{"formula": "Na2Fe2O5", "sg": "Pbam", "xc": "r2SCAN+U", "atomic volume [Å³/atom]": 11.2}
{"formula": "Li4TiS4", "sg": "Cmcm", "xc": "r2SCAN+rVV10", "atomic volume [Å³/atom]": 19.0}
{"formula": "Cs2NaInH6", "sg": "P-3m1", "xc": "r²SCAN", "atomic volume [Å³/atom]": 17.8}
{"formula": "LaNiAl2", "sg": "Pnma", "xc": "r²SCAN", "atomic volume [Å³/atom]": 19.3}
{"formula": "Cs2B6H6", "sg": "Fm-3m", "xc": "r²SCAN", "atomic volume [Å³/atom]": 15.7, "measured": "volume 15.62 Å³/atom (diffraction)"}
{"formula": "Sr2Rh", "sg": "Pnma", "xc": "r²SCAN", "atomic volume [Å³/atom]": 30.1}
{"formula": "Gd3CdN", "sg": "Pm-3m", "xc": "r²SCAN", "atomic volume [Å³/atom]": 23.3}
{"formula": "BaMnO2", "sg": "C2/c", "xc": "r2SCAN+U", "atomic volume [Å³/atom]": 17.1}
{"formula": "MoOs2Ir", "sg": "Cmcm", "xc": "r²SCAN", "atomic volume [Å³/atom]": 14.4}
{"formula": "YAuO2", "sg": "R-3m", "xc": "r2SCANh", "atomic volume [Å³/atom]": 16.4}
{"formula": "EuBeP", "sg": "P-6m2", "xc": "r²SCAN", "atomic volume [Å³/atom]": 18.0}
{"formula": "K2Pb2BiSb", "sg": "P3m1", "xc": "r²SCAN", "atomic volume [Å³/atom]": 39.2}
{"formula": "beta-Pd2As", "case": "no spin", "xc": "r2SCAN+rVV10", "atomic volume [Å³/atom]": 15.4, "measured": "Pd2As (Cmc21): volume 14.98 Å³/atom (diffraction)"}
{"formula": "Nb2AuC", "sg": "P63/mmc", "xc": "r²SCAN", "atomic volume [Å³/atom]": 15.0}
{"formula": "TaRhSn", "sg": "P-62c", "xc": "r²SCAN", "atomic volume [Å³/atom]": 17.5}
{"formula": "CsMnWBr6", "sg": "Pmma", "xc": "r2SCAN+U+rVV10", "atomic volume [Å³/atom]": 34.8}
{"formula": "KAuTe", "sg": "Pmma", "xc": "rev-vdW-DF2", "atomic volume [Å³/atom]": 35.7, "measured": "KAuTe (P63/mmc): volume 30.36 Å³/atom (diffraction)"}
{"formula": "lithium barium phosphate", "sg": "P31c", "xc": "r²SCAN", "atomic volume [Å³/atom]": 14.1}
{"formula": "matlockite-type lanthanum oxychloride", "xc": "r²SCAN", "atomic volume [Å³/atom]": 19.6, "measured": "volume 19.46 Å³/atom (diffraction)"}
{"formula": "Co2Ta4O13", "sg": "C2/m", "xc": "r2SCAN+U", "atomic volume [Å³/atom]": 13.1}
{"formula": "α-gallium germanium telluride", "xc": "r2SCAN+rVV10", "atomic volume [Å³/atom]": 27.8}
{"formula": "BaLaO2Br", "sg": "I41/amd", "xc": "r2SCAN+D3", "atomic volume [Å³/atom]": 24.1}
{"formula": "Ba2FeSbO6", "sg": "P4/mmm", "xc": "r²SCAN", "atomic volume [Å³/atom]": 13.4}
{"formula": "CuSi2N3", "sg": "Cmc21", "xc": "r²SCAN", "atomic volume [Å³/atom]": 9.9}
{"formula": "tetragonal stannous fluoride", "xc": "r2SCAN+rVV10", "atomic volume [Å³/atom]": 17.4, "measured": "SnF2 (P212121): volume 18.11 Å³/atom (diffraction)"}
{"formula": "BPN2F2", "sg": "Pc", "xc": "optB86b-vdW", "atomic volume [Å³/atom]": 10.9}
{"formula": "manganese metastannate", "sg": "R3c", "xc": "r2SCAN+rVV10", "atomic volume [Å³/atom]": 11.6, "measured": "MnSnO3 (R-3): volume 12.02 Å³/atom (diffraction)"}
{"formula": "V5Mn4Cu", "sg": "P4/mmm", "xc": "r²SCAN", "atomic volume [Å³/atom]": 13.2}
{"formula": "BeV2O6", "sg": "P43212", "xc": "r²SCAN", "atomic volume [Å³/atom]": 14.8}
{"formula": "Nb4Se", "sg": "P42/m", "xc": "r²SCAN", "atomic volume [Å³/atom]": 18.6}
{"formula": "LiGe4P3", "sg": "Amm2", "xc": "GGA-PBE", "atomic volume [Å³/atom]": 21.6}
{"formula": "Ba2YCu2CoO7", "sg": "Pmmm", "xc": "r²SCAN", "atomic volume [Å³/atom]": 13.4}